Computed values

pre-perovskite PbTiO3 (I4/m) by PBEsol => hole mass (harmonic mean over directions) 1.143 m_e
Sb$_{3}$P$_{5}$O$_{14}$ (P$\bar{1}$, #2) by PBEsol => density 3.530 g/cm³, mean distance to the nearest neighbour 1.718 Å, lattice constant a 6.518 Å, lattice constant b 6.725 Å, lattice constant c 8.206 Å, mean distance from the P site to its first shell of neighbours 2.233 Å
V$_{2}$WO$_{8}$ (P1, #1), ordered, space group P1, 75% unlike pairs by r2SCAN => mean electron mass 1.27 electron masses
1T-ZrS2 (P-3m1) by rev-vdW-DF2 => volume 22.4 Å³ per atom
Hf$_{4}$TiMo (Amm2, #38), at a pressure of 8 GPa by HSE06 => computed band gap 0.00 eV
MgSc2N (P63/mmc), -3% biaxial strain in the (0001) plane by MS1 => density of states within about 0.2 eV of the Fermi level 0.890 states/eV per atom
O (Cmcm, #63), relaxed from Cmcm by LDA => computed band gap 1.04 eV
C12H30I4N2 (C2/m), at 1.5 GPa by r2SCAN => change in volume -14.61 %
La2Li2HfZrPt4 (C222) by r2SCAN => elastic Debye temperature 156.2 K
Mg$_{6}$SnO$_{8}$ (Fm$\bar{3}$m, #225), -1.5% isotropic strain within the (001) plane by PBEsol => energy relative to the unstrained cell 4.149 meV/atom, mean in-plane stress, positive in tension -4.113 GPa
Cs$_{2}$PdO$_{2}$ (Immm, #71) by PBEsol => energy of formation -1.00 eV per atom
Na2CdBr4 (Cmmm), -0.75% uniaxial strain along [001] by HSE06 (remark: doubtful) => hole mass (harmonic mean over directions) 1.742 m_e
C46H26Br6N8O12 (P-1) by rVV10 => lattice constant a 9.959 Å, lattice constant b 10.10 Å, lattice constant c 12.02 Å, density 2.035 g/cm³, mean distance to the nearest neighbour 1.223 Å, shortest distance from N to its first shell of neighbours 1.066 Å
Pb2TiSnO6 (Pmm2) by PBEsol => hole mass (harmonic mean over directions) 0.561 m_e
Fe$_{4}$N$_{3}$ (I4/mmm, #139), antiferromagnetic order between adjacent (100) planes by r2SCAN => net moment 0.00 μB per atom
Rb2NaMnH6 (P-3m1) by HSEsol => net moment 0.20 μB per atom
SnPtS$_{4}$ (C2/m, #12), lattice parameters set to SnPtSe$_{4}$ values by r2SCAN+rVV10 => shear modulus (Hill average) 19.76 GPa, Young's modulus (Hill average) 43.75 GPa, Poisson's ratio (Hill average) 0.107
Bi2AsSe2 (C2/m), on the lattice of Sb2AsSe2 by r2SCAN+D3(BJ) => density of states within about 0.2 eV of the Fermi level 0.030 states/eV per atom
Li2ReI6 (P-31m) by r2SCAN+rVV10 (remark: not the ground state) => elastic constant C33 21.49 GPa, elastic constant C44 3.32 GPa, largest spin moment on one atom 2.310 μB, Poisson's ratio (Hill average) 0.268
LiSnH (P2$_{1}$/m, #11) by r2SCAN => volume 17.3 Å³ per atom
CuBiS (P1, #1) by PBEsol => volume 22.7 Å³ per atom
Al7InP8 (P-3m1) by LDA => density of states within about 0.4 eV of the Fermi level 0.220 states/eV per atom
YSb$_{2}$ (P4/nmm, #129) by r2SCAN => density of states within about 0.4 eV of the Fermi level 0.551 states/eV per atom, elastic constant C11 106.6 GPa, elastic constant C12 58.70 GPa, elastic constant C13 35.72 GPa, elastic constant C33 112.3 GPa, elastic constant C44 -10.80 GPa
Ag$_{3}$CuS$_{2}$ (I4$_{1}$/a, #88) by HSE06 => computed smallest direct gap 2.032 eV, median energy of the optical transitions 4.977 eV [experiment: Ag3CuS2 (room-temperature tetragonal, I41/amd): band gap 1.05 eV (powder, 300 K, diffuse reflectance)]